DFT results

We ran PET-MAD-S 1.6 (machine-learned potential) on Ag5 Au1 In1 Sn1 [I2₁2₁2₁, orthorhombic] and found that its bulk modulus B is 78 GPa.

When the (10-10) surface of ZrNiAl [P-62m] (17.9 Å film) is calculated with r2SCAN (remark: doubtful: it includes the strain energy of another functional's geometry), the surface energy per unit area is 2.3 J m-2.

When L10 FeNi is calculated with EAM (force field), the volume is 10 A^3/atom. When it is measured, the volume is 11.49 Å³/atom (diffraction).

When Cu1 Hf1 [Pm3̄m, cubic] is calculated with PBEsol, the a-axis lattice constant is 3.191 Å, the ρ is 12.37 g cm⁻³, the average nearest-neighbor distance is 2.764 Å and the shortest interatomic distance d_min is 2.764 Å.